AM05 run on spinel Co₂SiO₄ (remark: doubtful: it includes the strain energy of another functional's geometry) finished: ΔH_f = -1.48 eV/atom [experimental value: Co2SiO4 (Pnma): formation enthalpy = -336.2 kcal/mol (298 K)]
PET-OMAD-S (machine-learned potential) run on ordered Ba₀.₅Sr₀.₅TiO₃ (No. 160) finished: mean atomic volume = 12.3 Å³/atom
PET-MAD-S 1.6 (machine-learned potential) run on MgReN₂ (No. 194) finished: G_VRH = 149.3 GPa, aggregate Young's modulus Y (VRH) = 364.2 GPa, elastic stiffness constant C11 = 456.0 GPa, elastic stiffness constant C12 = 248.5 GPa, elastic stiffness constant C13 = 41.54 GPa, elastic stiffness constant C33 = 416.7 GPa
r²SCAN run on Ba₂SbPO₆ (No. 225) finished: calculated smallest direct gap = 3.184 eV
GFN1-xTB (tight binding) run on NbWS₄, sheet finished: electronic DOS in a window of about ±0.2 eV centered on the Fermi energy = 0.797 states/eV per atom
MACE-MPA-0 (machine-learned potential) run on ordered Li₃Cd₀.₅Zn₀.₅ (No. 166) finished: mean atomic volume = 17.7 Å³/atom
PBEsol+D3(BJ)+U run on ordered Cd₀.₅Zn₀.₅S₀.₅Se₀.₅ (No. 156) finished: calculated bandgap energy = 0.76 eV [experimental value: Cd0.5Zn0.5S0.5Se0.5 (wurtzite, P63mc): band gap = 2.43 eV (film, 300 K, optical transmission)]
PBEsol run on Cu₂FeSnSe₄ (No. 121) finished: mean atomic volume = 22.3 Å³/atom
GLLB-SC run on ordered Ga₀.₇₅Al₀.₂₅P₀.₇₅As₀.₂₅ (No. 8), biaxial ε_∥ = +3%, (010) plane finished: direction-averaged hole mass m_h (harmonic mean) = 0.219 m₀
r²SCAN run on InS (Pnnm), started as P21/c finished: mean atomic volume = 24.9 Å³/atom [experimental value: volume = 23.29 Å³/atom (diffraction)]
GW (G0W0@PBE) run on Ga3AlP2As2 (Cm), +1.5% uniaxial strain along [001] finished: calculated bandgap energy = 1.71 eV
PBE run on Pb5S3Te2 (I-4m2) (remark: doubtful) finished: direction-averaged hole mass m_h (harmonic mean) = 0.570 m₀
r²SCAN run on CSiO4 (F222) (remark: doubtful) finished: direction-averaged hole mass m_h (harmonic mean) = 4.342 m₀
PBE run on LaY₃Al₈ (No. 122) (remark: doubtful) finished: electronic DOS in a window of about ±0.4 eV centered on the Fermi energy = 0.526 states/eV per atom
PBEsol run on RhCo (No. 156), biaxial ε_∥ = -1.2%, (0001) plane finished: unit-cell parameter a = 2.572 angstrom, c lattice constant = 8.335 angstrom, density ρ = 11.26 g cm⁻³, average distance from each atom to its closest neighbor = 2.486 angstrom, shortest Co nearest-neighbour distance = 2.410 angstrom, distance from cobalt to the furthest atom in its first coordination sphere = 2.573 angstrom
PET-MAD-S 1.6 (machine-learned potential) run on Al₃PAsSb (No. 156) finished: mean atomic volume = 24.2 Å³/atom
PET-MAD-S 1.6 (machine-learned potential) run on ordered In₀.₅Al₀.₅P₀.₅Sb₀.₅ (No. 156) finished: ΔH_f = -0.33 eV/atom
PBE run on GeSn3O8 (Pmmm) finished: conduction-band effective mass = 0.17 m₀
LDA run on NiSi (No. 59) (remark: without LO-TO splitting) finished: ω_max(Γ) = 429 1/cm [experimental value: NiSi (Pnma): highest zone-centre phonon = 398 cm⁻¹ (film, Raman scattering at room temperature)]
PBEsol run on InNa₃Se₂ (No. 47) finished: calculated bandgap energy = 0.00 eV
Stillinger-Weber (force field) run on Zn2SeTe (Pmn21) finished: bulk modulus B = 76 GPa
PBE run on NdGeSi (No. 74) finished: calculated bandgap energy = 0.00 eV
r²SCAN run on 2H-AlN finished: direction-averaged hole mass m_h (harmonic mean) = 0.672 m₀
SevenNet-l3i5 (machine-learned potential) run on Ta₂Nb₂CrN₅ (No. 12) finished: bulk modulus B = 224 GPa
PBE run on cubic perovskite SrNbO₃ (remark: doubtful) finished: electronic DOS in a window of about ±0.2 eV centered on the Fermi energy = 0.253 states/eV per atom
revTPSS run on Bi₂FeAlO₆ (No. 146) (remark: doubtful) finished: direction-averaged hole mass m_h (harmonic mean) = 4.758 m₀
PET-MAD-S 1.6 (machine-learned potential) run on GaBPAs (P3m1), -1.6% biaxial strain in the (0001) plane finished: mean atomic volume = 16.4 Å³/atom
MACE-MPA-0 (machine-learned potential) run on Li2TaNbO6 (P4/mmm) finished: ΔH_f = -2.60 eV/atom
LDA run on MgCuO₂ (No. 99), in the unit cell of MgSnO₂ (remark: doubtful) finished: electronic DOS in a window of about ±0.4 eV centered on the Fermi energy = 0.312 states/eV per atom
PBE run on Hf2TiMoSi4 (Pmmm), at 9 GPa finished: calculated bandgap energy = 0.00 eV
PBEsol run on ordered AlTa₀.₅Nb₀.₅Se₄ (No. 12) finished: ΔH_f = -0.68 eV/atom
PBEsol run on ordered HfGe₀.₅Si₀.₅O₄ (No. 82), biaxial ε_∥ = -0.8%, (001) plane finished: ε_zz (z normal to the (001) plane) = 0.684 %